First-principles data

compound	space group	case	method	result	expt.
BN	Fmm2, no. 42	at 1 GPa	GFN1-xTB (tight binding)	V/N 8.7 Å³/atom	BN (F-43m) at ambient pressure: volume = 5.91 Å³/atom (diffraction)
Zr2TiGeO8	Cm, no. 8	at 5 GPa	DFT (LDA)	theoretical E_gap 3.20 eV	-
HfAlC2	P4/mmm, no. 123	-	DFT-PBE	DOS within ~0.2 eV of EF 0.606 states/eV per atom; ⟨vF⟩ 4.289 10⁵ m/s; GH 107.0 GPa; Hill-averaged Young's modulus 272.3 GPa; elastic stiffness constant C11 369.3 GPa; elastic stiffness constant C12 138.6 GPa	-
BiLiOS	P4/nmm, no. 129	-	hybrid DFT (HSE06)	theoretical E_gap 2.39 eV	-